Calculated properties

According to LDA, hexagonal-diamond Ge (biaxially strained by +2.4% in the (0001) plane) has an atomic volume of 23 Å^3/atom. In experiments on unstrained Ge (Fd-3m), the volume is 22.63 Å³/atom (298 K, diffraction).

According to SevenNet-0 (machine-learned potential), FeMo7 [Im-3m] (remark: without LO-TO splitting) has a highest phonon wavenumber at q = 0 (without LO–TO splitting) of 159 cm-1.

At the PBE level, cubic TaC shows an elastic constant C44 of 183.9 GPa, a Poisson's ratio (Voigt–Reuss–Hill average) of 0.219, a polycrystalline P-wave velocity of 6.607 km s⁻¹, a polycrystalline transverse sound velocity of 3.963 km s⁻¹ and a θD from elastic constants of 585.3 K. In experiments on it, the C44 is 190 GPa (B1, single crystal, neutron data), the Poisson's ratio is 0.24 (298 K) and the Debye temperature is 616 K (NaCl type, calorimetric).

At the LDA level, AuCu3-type YIn3 [Pm-3m] shows an atomic volume of 23 Å^3/atom. In experiments on YIn3 (Pm-3m), the volume is 24.33 Å³/atom (diffraction).

At the LDA level, YNbO4 [P-4m2] shows a computed bandgap of 1.6 eV. Measurements on YNbO4 (C2/c) find a band gap of 4.4 eV (transmittance).

At the PBEsol level, ordered AlAs0.5Sb0.5 [P-4m2] (biaxially strained by +3% in the (001) plane) shows an atomic volume of 27 Å^3/atom.

According to rev-vdW-DF2, ordered WTiSe3.5Te0.5 [P3m1] has a density of electronic states g(E) within roughly 0.4 eV on either side of the Fermi level of 0.390 states/eV per atom.

At the LAK level, TaNbVN3 [P-6m2] (P-6m2 site ordering, fraction of unlike pairs = 14%) (remark: doubtful: it includes the strain energy of another functional's geometry) shows an E_form of -1.2 eV per atom.

At the MACE-MPA-0 (machine-learned potential) level, PdNi2Si3 [P4mm] (-2% strain applied along the [100] axis) shows a strain energy of 0.854 meV/atom and a uniaxial stress (tension positive) of -1.101 GPa.

According to SevenNet-0 (machine-learned potential), HfSi2O6 [C222] (P = 12 GPa) has an atomic volume of 15 Å^3/atom.

According to PET-OMat-S (machine-learned potential), CoNi3Ge4 [Pm] (-1% strain applied along the [001] axis) has an atomic volume of 13 Å^3/atom.

According to PBE, RuRhCo8 [P3m1] (-2% strain applied along the [11-20] axis) has a magnetic moment of 1.3 μB per atom.

At the HSE06 level, ScPbAsI2 [P-6m2] shows a computed bandgap of 1.3 eV.

According to LAK, rock-salt ZnO [Fm-3m] has a computed bandgap of 1.6 eV. In experiments on ZnO (phase not stated), the band gap is 3.37 eV (direct, bulk, approximate).

According to GFN1-xTB (tight binding), ordered W0.75Mo0.25S2 [Imm2] (biaxially strained by -1% in the (010) plane) has a harmonic average of the effective mass of holes over crystal directions of 0.781 m₀, a strain energy of 2.447 meV/atom and an average in-plane stress (σxx + σyy)/2 (tensile > 0) of -2.334 GPa.

At the LDA level, a 2D sheet of LiBiBr4 shows an electron effective mass of 0.38 m₀.